Formula  Symmetry  System  Theory  Remark  Volume per atom [Å³/atom]  expt.
orthorhombic Ca₂FeRh₄C₄  Fmmm  -  PBE  -  12.7  -
tetragonal W₂AuAl₅  P4/mmm  -  LDA  -  15.0  -
Sr2HfNbO6  P4/mmm  -  PBEsol  -  13.4  -
wurtzite Si₀.₅Ge₀.₅  P6₃mc  -  SCAN  -  21.3  -
CsMgF3  Pm-3m  -  PBE+U  -  15.3  -
CdZn2O3  P3m1  -  PET-OMat-S+D3(BJ) (machine-learned potential)  -  13.5  -
Bi3SbTe6  R3m  -1% biaxial strain in the (0001) plane  rev-vdW-DF2  -  33.9  -
T′-La2CuO4  I4/mmm  at 2 GPa  PBE  -  14.4  La2CuO4 (Cmce) at ambient pressure: volume 13.58 Å³/atom (diffraction)
Hf4SSe7  P3m1  +2% biaxial strain in the (0001) plane  optB88-vdW  -  26.0  -
NaLiS2  P-6m2  -  PBEsol+D3(BJ)  -  17.9  -
alpha-zirconium  P6₃/mmc  +3% biaxial strain parallel to (101̄0)  PBE  -  24.2  unstrained Zr (P63/mmc): volume 23.28 Å³/atom (diffraction)
titania-II  Pbcn  -  r2SCAN  -  10.2  TiO2 (P42/mnm): volume 10.40 Å³/atom (diffraction)
W2MoCo  Fm-3m  -0.8% uniaxial strain along [111]  PBEsol  -  14.3  -
Li2Ca  Fd-3m  -  PBEsol  -  27.2  volume 28.94 Å³/atom (diffraction)
tetragonal CuMn₇C₂  P4/mmm  -  LDA  doubtful  10.1  -
rock-salt indium(III) nitride  Fm3̄m  -  r2SCAN  -  12.6  InN (P63mc): volume 15.39 Å³/atom (diffraction)
Sr2HfTiO6  Amm2  +2% biaxial strain in the (001) plane  PBEsol  -  13.3  -
trigonal cesium scandium double molybdate  P3̄m1  uniaxial strain ∥ [11̄00]: -1%  CHGNet 0.3.0 (machine-learned potential)  -  21.2  -
tetragonal VAl₂Ge  P4/mmm  -  PBE  -  15.1  -
Ga3PAs2  Cm  -  PET-OMat-S (machine-learned potential)  -  22.8  -
triclinic SnGe₂Te₂Se  P1  -  PBEsol  -  26.6  -
NbP  I41md  +0.8% uniaxial strain along [110]  r2SCAN  -  16.0  -
tetragonal gold  I4/mmm  -  r2SCAN  -  17.7  Au (Fm-3m): volume 16.88 Å³/atom (293 K, diffraction)
tetragonal lanthanum copper oxyselenide  P4/nmm  -  PBE+D3(BJ)  -  17.9  volume 18.19 Å³/atom (diffraction)
monoclinic ordered In₀.₇₅Ga₀.₂₅N  Pm  -1.5% biaxial strain parallel to (001)  GFN1-xTB (tight binding)  -  15.8  -
monoclinic MgCd₂ZnTe₄  Cm  uniaxial strain ∥ [001]: +1%  PBE  -  34.2  -
InCuH2O2  P-4m2  at 8 GPa  PET-MAD-S 1.6 (machine-learned potential)  -  10.0  -
θ-tantalum mononitride  P6̄m2  +2.4% biaxial strain parallel to (0001)  r2SCAN  -  11.2  unstrained TaN (P-6m2): volume 10.78 Å³/atom (diffraction)
wurtzite GaN  P63mc  -  optB88-vdW  -  11.9  volume 11.52 Å³/atom (diffraction)
orthorhombic silicon dioxide  Fddd  uniaxial strain ∥ [100]: +0.5%  non-SCC DFTB (tight binding)  -  13.1  unstrained SiO2 (P3221): volume 12.57 Å³/atom (diffraction)
monoclinic SnSi₃C  C2/m  -  PBE  -  17.3  -
tetragonal Mg₂CdZnO₄  P4/mmm  -  LDA  -  10.3  -